How well do first-principles methods describe tetragonal Mn2Sb?

Volume
- calculated, SCAN: 18.11 Å³/atom
- calculated, revPBE+D3: 15.58 Å³/atom
- calculated, PBE: 16.52 Å³/atom
- calculated, BLYP: 17.81 Å³/atom
- calculated, SevenNet-l3i5 (machine-learned potential): 16.63 Å³/atom
- calculated, vdW-DF-cx: 15.71 Å³/atom
- calculated, HSE06: 20.3 Å³/atom
- calculated, LDA: 14.32 Å³/atom
- calculated, r2SCAN: 18.84 Å³/atom
- calculated, B3LYP: 20.89 Å³/atom
- calculated, PBE0: 20.27 Å³/atom
- calculated, PBEsol: 15.36 Å³/atom
- calculated, optB88-vdW: 16.5 Å³/atom
- calculated, vdW-DF2: 18.47 Å³/atom
- lab: 18.17 Å³/atom (diffraction)

Lattice constant a
- calculated, HSE06: 4.313 Å
- calculated, revPBE: 3.974 Å
- calculated, BLYP: 4.027 Å
- calculated, PBE: 3.91 Å
- calculated, r2SCAN+D4: 4.113 Å
- calculated, PBE0: 4.308 Å
- calculated, PBEsol: 3.856 Å
- calculated, RPBE: 4 Å
- calculated, optB86b-vdW: 3.889 Å
- calculated, r2SCAN: 4.177 Å
- calculated, LDA: 3.833 Å
- calculated, rVV10: 3.953 Å
- calculated, vdW-DF3-opt2: 3.888 Å
- calculated, r2SCAN0: 4.347 Å
- lab: 4.09 Å (C38 type)
- lab: 4.08 Å (C38)
- lab: 4.077 Å (tetragonal Cu2Sb-type, powder, 300 K, XRD Rietveld refinement)
- lab: 4.078 Å (tetragonal Cu2Sb-type)

Lattice constant c
- calculated, PBE+D3: 6.315 Å
- calculated, PBE: 6.462 Å
- calculated, r2SCAN: 6.504 Å
- calculated, revPBE: 6.539 Å
- calculated, r2SCAN+rVV10: 6.541 Å
- calculated, optB86b-vdW: 6.353 Å
- calculated, HSEsol: 6.473 Å
- calculated, RPBE: 6.583 Å
- calculated, HSE06: 6.548 Å
- calculated, AM05: 5.939 Å
- calculated, LDA: 5.848 Å
- calculated, PBE0: 6.552 Å
- calculated, BEEF-vdW: 6.608 Å
- calculated, PBEsol: 6.196 Å
- lab: 6.557 Å (tetragonal Cu2Sb-type)
- lab: 6.545 Å (295 K, powder X-ray diffraction)

Formation energy
- calculated, optB86b-vdW: 0.049 eV/atom
- calculated, PBE: 0.061 eV/atom
- calculated, PBEsol: 0.103 eV/atom
- calculated, r2SCAN+D4: -0.178 eV/atom
- calculated, PBE0: -0.222 eV/atom
- calculated, LDA: 0.144 eV/atom
- calculated, BEEF-vdW, with its ensemble's spread: -0.015 eV/atom
- calculated, r2SCAN: -0.17 eV/atom
- calculated, r2SCAN0: -0.244 eV/atom
- calculated, PET-OMATPES (a learned potential that was trained on r2SCAN), at its own relaxed structure and not DFT's: -0.225 eV/atom
- calculated, MACE-MPA-0 (a learned potential that was trained on PBE), at its own relaxed structure and not DFT's: 0.098 eV/atom
- calculated, PBE+D3: -0.001 eV/atom
- calculated, HSE06: -0.207 eV/atom
- calculated, vdW-DF3-opt2: 0.064 eV/atom
- lab: -7.8 kcal/mol, or -0.113 eV/atom (formation enthalpy, 298 K)

Density
- calculated, r2SCAN+rVV10: 7.01 g/cm³
- calculated, PBE: 7.746 g/cm³
- calculated, r2SCAN: 6.8 g/cm³
- lab: 7 g/cm³ (tetragonal, 298 K)
- lab: 6.99 g/cm³ (tetragonal)

Net moment
- calculated, revPBE: 0.417 μB/atom
- calculated, PBE0: 0.31 μB/atom
- calculated, vdW-DF2: 0.417 μB/atom
- calculated, revTPSS: 0.49 μB/atom
- calculated, HSEsol: 0.297 μB/atom
- calculated, HSE06: 0.29 μB/atom
- calculated, RPBE: 0.403 μB/atom
- calculated, r2SCAN: 0.29 μB/atom
- calculated, r2SCAN+rVV10: 0.307 μB/atom
- calculated, LDA: 0 μB/atom
- calculated, r2SCAN+D4: 0.303 μB/atom
- calculated, PBE+D3: 0.46 μB/atom
- calculated, PBE: 0 μB/atom
- calculated, PBEsol: 0 μB/atom
- lab: 0.624 μB (saturation moment per atom, Cu2Sb (C38) type, extrapolated to 0 K, magnetization)
- lab: 0.633 μB (saturation moment per atom)
- lab: 0.627 μB (saturation moment per atom, tetragonal)
- lab: 0.553 μB (saturation moment per atom, polycrystal, SQUID magnetometry)